| formula | space group | case | theory | remark | computed lowest direct bandgap [eV] | measured |
|---|---|---|---|---|---|---|
| CsRbK₂I₄ | P2/m, monoclinic | - | DFT-HSE06 | - | 4.833 | - |
| RbAgSe | P4/nmm, tetragonal | on the lattice of RbNaSe | DFT-HSE06 | - | 1.364 | - |
| RbMgAuS₂ | Cmme, orthorhombic | - | DFT-HSE06 | - | 3.179 | - |
| Al₂HfO₅ | C2/c, monoclinic | - | DFT-HSE06 | - | 5.983 | - |
| AlBN₂ | P3m1, trigonal | - | PBEsol0 | - | 7.289 | - |
| BeO | I4/m, tetragonal | - | r2SCAN50 | - | 11.67 | BeO (P63mc): band gap = 10.6 eV |
| Ag₂Ga₂STe₃ | C2, monoclinic | at 1.5 GPa | sX-LDA | - | 1.403 | - |
| luzonite-type InGa3P4 | P-43m | - | SG4 | - | 1.220 | - |
| CsNbO₃ | R3m, rhombohedral | on the lattice of TlNbO3 | DFT-PBEsol | - | 2.647 | - |
| Rb₂TlKH₄ | Cmmm, orthorhombic | - | DFT-HSE06 | - | 2.930 | - |
| Mo₃WO₁₂ | P1, triclinic | - | RS-DDH+SOC | - | 3.276 | - |
| Pb₆S₃Se₂Te | C2/m, monoclinic | - | CAM-B3LYP | - | 3.376 | - |
| Li₆OTe₂ | P3̄m1, trigonal | - | evGW0@r2SCAN | - | 2.849 | - |
| MgHg3S2Se2 | Fmm2 | - | B3PW91 | - | 1.275 | - |
| YScIn₂N₄ | R3̄m, rhombohedral | -0.8% uniaxial strain along [0001] | DFT-PBEsol | - | 2.016 | - |
| Rb₂SnCl₄Br₂ | I4/mmm, tetragonal | - | RS-DDH | - | 4.584 | - |
| TaNb₂N₃ | Imm2, orthorhombic | - | DFT-HSE06 | - | 1.217 | - |
| AlSiCN | P3m1, trigonal | +3% biaxial strain in the (11-20) plane | DFT (LDA) | - | 3.638 | - |
| Sc₂GaN₃ | C2/m, monoclinic | on the lattice of Sc2InN3 | DFT-HSE06 | - | 2.149 | - |
| MgCu2Se2 | P-3m1 | - | DFT (LDA) | - | 0.566 | - |
| HfZrS4 | P2/m | -2.4% biaxial strain in the (001) plane | rev-vdW-DF2 | - | 0.825 | - |
| ScInSe₂ | P6₃/mmc, hexagonal | on the lattice of ScInS2 | DFT-HSE06 | doubtful | 1.335 | - |
| Ba2CdO3 | Immm | - | DFT-HSE06 | - | 3.248 | - |
| rock salt SnTe | Fm3̄m, cubic | -0.75% uniaxial strain along [001] | HISS | - | 0.326 | unstrained SnTe (NaCl type, Fm-3m): band gap = 0.18 eV (300 K) |
| β-GaSe | P63/mmc | - | HSE06+D3 | - | 1.950 | smallest direct gap = 1.97 eV (powder, diffuse reflectance) |
| Au2ZnSiSe4 | I-4 | - | evGW0@r2SCAN | - | 0.719 | - |
| InAlN₂ | R3m, rhombohedral | +3% biaxial strain in the (10-10) plane, other dimensions held | B3PW91 | - | 1.909 | Al0.5In0.5N (alloy, wurtzite, P63mc): optical gap = 2.56 eV (film, sputtered on sapphire, degenerate n-type 10^20-10^21 cm-3, Burstein-Moss shifted) |
| Ti₄Pt₄Pb₃Si | Amm2, orthorhombic | - | DD-RSH-CAM | - | 0.789 | - |
| Cs₂SrGe₂Se₂S₂ | C2/m, monoclinic | - | DFT-HSE06 | - | 1.433 | - |
| La₂InSbTe₆ | Cm, monoclinic | - | HSE06+D3(BJ) | - | 1.138 | - |
| ZrSn₂S₂Se₄ | C2/m, monoclinic | at 2 GPa | HISS | - | 1.530 | - |
| Pb₂Zn₂SeSTe₂ | Pm, monoclinic | - | DD-RSH-CAM+SOC | - | 1.520 | - |